- CF4 phase II: HSE06+D3 (remark: doubtful: the pseudopotential, basis or grid may have caused an error) calculated band gap 11.85 eV
- Pt2VSnSe8 (space group P2/m): HSE06 calculated band gap 0.00 eV
- Cu3Ag (space group P4/nmm): r²SCAN calculated band gap 0.00 eV
- CrTi2N3 (space group I4/mmm): LDA calculated band gap 0.00 eV
- NbS2 (space group R-3m), -1.2% biaxial strain in the (0001) plane: GFN1-xTB (tight binding) calculated band gap 0.00 eV [observed: unstrained NbS2 (2H, P63/mmc): band gap 0 eV (a metal, no gap)]
- MoRh2Al3 (space group P4/mmm): r²SCAN calculated band gap 0.00 eV
- TaK2Br6 (space group Fm-3m), +2.4% uniaxial strain along [110]: HSE06 (remark: doubtful) calculated band gap 0.00 eV
- CoAuNa2O4 (space group Pm), +2% biaxial strain in the (100) plane: HSE06 calculated band gap 3.59 eV
- SnAuCo2 (space group P4/mmm), +2% biaxial strain in the (100) plane, other dimensions held: PBEsol+SOC calculated band gap 0.00 eV
- ilmenite-type ZnSnO3 (space group R-3), at 10 GPa: HSE06 calculated band gap 3.67 eV [observed: ZnSnO3 (R-3) at ambient pressure: optical gap 3.7 eV (at an unstated temperature, by optical absorption)]
- RhFeBaO6 (space group P312), at 4.5 GPa: LDA calculated band gap 0.00 eV
- SnPdTeSe3 (space group P21), +2% uniaxial strain along [010]: PBEsol calculated band gap 0.00 eV
- ordered AlSb0.8As0.2 (space group R-3m): HSE06 calculated band gap 0.00 eV
- Sr3Nb2O8 (space group R-3m): r²SCAN calculated band gap 4.94 eV
- ordered Mg0.5Cd0.5Se (space group P-4m2), on the lattice of MgCdS2: DD-r2SCANH calculated band gap 3.31 eV
- C5H3IN2O2 (space group P1), at 4 GPa: DD-r2SCANH+SOC calculated band gap 2.86 eV
- Ti4AlN3 (space group P63/mmc), +5.4% shear strain between [1-100] and [11-20]: HSE06 calculated band gap 0.00 eV [observed: unstrained Ti4AlN3 (P63/mmc): band gap 0 eV (a metal, no gap)]
- PbBi2Te2Se2 (space group P2/m), +3% uniaxial strain along [100], other dimensions held: HSE06 calculated band gap 0.81 eV
- HfS3 (space group Cmcm), +2% biaxial strain in the (010) plane: HSE06+D3 calculated band gap 1.90 eV [observed: unstrained HfS3 (P21/m): band gap 1.95 eV]
- In2Al5P3As4 (space group R3m): HSE06 calculated band gap 1.50 eV
- ZrAu3NaTe4 (space group P-42m): LDA calculated band gap 0.48 eV
- Co2Fe3 (space group C2/c): HSEsol calculated band gap 0.00 eV
- Li3SbSSe3 (space group R3m): HSE06 calculated band gap 3.07 eV
- C6H16Cu2N2O12 (space group P-1), at 0.5 GPa: r2SCAN+rVV10 calculated band gap 0.48 eV
- Mg3Tm (space group Pm-3m), on the lattice of TmIn3: PBEsol+U calculated band gap 0.00 eV
- InNb2O6 (space group C2/m), at 16 GPa: OFR2 calculated band gap 0.00 eV
- BaIn2O4 (space group P21/m): TPSSh calculated band gap 3.24 eV [observed: BaIn2O4 (monoclinic, P21/c): band gap 2.8 eV (powder, diffuse reflectance)]
- IrPt3Ge4 (space group C2/m): PBEsol calculated band gap 0.00 eV
- SrV10O15 (space group Cmce): PBEsol+SOC calculated band gap 0.00 eV
- ordered Hf0.5Zr0.5Mo2O8 (space group C2/m), +3% uniaxial strain along [100]: DD-r2SCANH calculated band gap 5.45 eV
- Fe3Cr (space group P-6m2): PBEsol calculated band gap 0.00 eV
- Co3MoSi5 (space group P3m1): PBEsol calculated band gap 0.00 eV